PBE+D3(BJ) gives intermetallic SrGa3 (#221) a mean atomic volume of 22.3 Å^3/atom.
PBE+U predicts that SnMn3SeO8 (#43) has a net magnetic moment μ of 0.00 μB/atom.
GGA-PBE gives a sheet of CoCl2 (+1.2% biaxial strain in its plane) a lowest optical phonon frequency at Γ (imaginary shown as negative) of 148.1 cm^-1.
r²SCAN predicts that Ba2YInSe5 (barium yttrium indium selenide) (#36) (ε_biax = +4.5% in the (001) plane, all other strains zero) (remark: doubtful: two programs disagree under PBEsol) has an E_strained − E_unstrained of 29.87 meV atom⁻¹.
r²SCANh predicts that vacancy-ordered double perovskite Cs2TeCl6 (Fm-3m) (at 3 GPa) has a calculated energy gap of 3.08 eV. As measured, Cs2TeCl6 (Fm-3m) at ambient pressure has an optical gap of 2.51 eV (powder, optical absorption edge).
GGA-PBE predicts that SnGeSi2O8 (#5) has a smallest first-neighbour distance of oxygen of 1.635 Å and a longest O bond length in the first coordination shell of 1.757 Å.
GGA-PBE predicts that ZrTiSe4 (P21/m) has a calculated energy gap of 0.23 eV.
PET-OMat-S (machine-learned potential) predicts that intermetallic MnFePtNi5 (#123) (ε_biax = -1% in the (100) plane) has a mean atomic volume of 11.6 Å^3/atom.
GW (G0W0 from PBEsol) gives Mo2SeTe3 (#156) ([0001] axis strained uniaxially by +1.6%) a calculated smallest valence-to-conduction band gap at the same k-point of 1.143 eV.
GGA-PBE predicts that B2NP (#156) has a calculated energy gap of 0.44 eV.
r²SCAN gives Sc2YAlO6 (scandium yttrium aluminum oxide) (#146) (remark: doubtful: it includes the strain energy of another functional's geometry) an enthalpy of formation of -3.66 eV per atom.
GGA-PBE gives a sheet of Hf2ZrS3Se3 (+2% uniaxial strain along a shortest lattice vector, other dimensions held) a CBM depth below vacuum of 5.09 eV.
PET-MAD-S 1.6 (machine-learned potential) gives WGe2SiO8 (Immm) (+2.4% biaxial strain in the (001) plane) a mean atomic volume of 9.9 Å^3/atom.
SevenNet-l3i5+D3(BJ) (machine-learned potential) predicts that Ba2Ge (Pnma) (+1% uniaxial strain along [100]) has a mean atomic volume of 38.8 Å^3/atom. When unstrained Ba2Ge (Pnma) is measured, the volume is 38.42 Å³/atom (diffraction).
HSE06 gives a nanosheet of CrNbSe4 (chromium niobium selenide) (remark: doubtful: the run may have ended in a false, metastable or unconverged electronic or spin state) a highest spin moment of any atom of 3.005 Bohr magnetons.
HSE06@PBE predicts that gallium phosphide (GaP) (#166) (ε_biax = +1.2% in the (0001) plane) has a calculated energy gap of 1.55 eV. When unstrained GaP (phase not stated) is measured, the band gap is 2.26 eV (indirect, approximate).